DFT results

Experiment gives GeP3 (R-3m) a volume of 17.81 Å³/atom (diffraction). r2SCAN gives GeP<sub>3</sub> (space group R-3m) a volume per atom of 18.3 Å³/atom. MACE-MPA-0 (machine-learned potential) predicts that Ti<sub>2</sub>Mo<sub>2</sub>CN (space group I-4m2) has a volume per atom of 13.1 Å³/atom. r2SCAN predicts that Cs2SnBr4Cl2 (space group I4/mmm) has a volume per atom of 35.2 Å³/atom. PET-OMAD-S (machine-learned potential) gives LaOs<sub>2</sub>Si<sub>2</sub> (space group I4/mmm) a volume per atom of 17.6 Å³/atom.